{"compound": "Nb5V2", "space_group": "R-3m, no. 166", "method": "HSE06", "remark": "doubtful: it includes the strain energy of another functional's geometry", "formation energy [eV atom⁻¹]": 0.05}
{"compound": "TlCdFBr2", "space_group": "P2_1/m, no. 11", "method": "LDA", "remark": "doubtful: it includes the strain energy of another functional's geometry", "formation energy [eV atom⁻¹]": -1.39}
{"compound": "TiNbCr4", "space_group": "F-43m, no. 216", "method": "SevenNet-0 (machine-learned potential)", "formation energy [eV atom⁻¹]": -0.19}
{"compound": "ZnSc4P4S", "space_group": "R3m, no. 160", "method": "optB86b-vdW", "remark": "doubtful: it includes the strain energy of another functional's geometry", "formation energy [eV atom⁻¹]": -0.95}
{"compound": "AlGa3GeSb2Te", "space_group": "Cm, no. 8", "method": "PBEsol", "formation energy [eV atom⁻¹]": -0.13}
{"compound": "BaCdGaGe2", "space_group": "I-4m2, no. 119", "method": "optPBE-vdW", "formation energy [eV atom⁻¹]": -0.36}
{"compound": "W2Nb3C5", "space_group": "P-6m2", "method": "MACE-MPA-0 (machine-learned potential)", "formation energy [eV atom⁻¹]": -0.19}
{"compound": "CoGaSn", "space_group": "F-43m, no. 216", "method": "HSE06", "remark": "doubtful: it includes the strain energy of another functional's geometry", "formation energy [eV atom⁻¹]": 0.07}
{"compound": "LaOH", "space_group": "R-3m, no. 166", "method": "PBEsol", "formation energy [eV atom⁻¹]": -2.24}
{"compound": "ZrPtSTeSe2", "space_group": "Cm, no. 8", "method": "PBEsol", "remark": "doubtful: it includes the strain energy of another functional's geometry", "formation energy [eV atom⁻¹]": -0.76}
{"compound": "Nb6Mo4CoRu", "space_group": "I4/mmm, no. 139", "method": "PBEsol", "formation energy [eV atom⁻¹]": -0.12}
{"compound": "RbN3", "space_group": "P4/mmm, no. 123", "method": "PET-OMat-S (machine-learned potential)", "formation energy [eV atom⁻¹]": -0.22, "experiment": "RbN3 (I4/mcm): formation enthalpy = -0.4184 kJ/mol (298 K, tabulated standard enthalpy of formation)"}
{"compound": "Pt2AgGa", "space_group": "P4/mmm, no. 123", "method": "LAK", "remark": "doubtful: it includes the strain energy of another functional's geometry", "formation energy [eV atom⁻¹]": -0.42}
{"compound": "Ba2AlAu", "space_group": "Amm2", "method": "MACE-MPA-0 (machine-learned potential)", "formation energy [eV atom⁻¹]": -0.42}
{"compound": "ZnPd5As", "space_group": "P4/mmm", "method": "PBEsol", "formation energy [eV atom⁻¹]": -0.41}
{"compound": "CaNi4GeP2", "space_group": "P4/mmm, no. 123", "method": "AM05", "formation energy [eV atom⁻¹]": -0.67}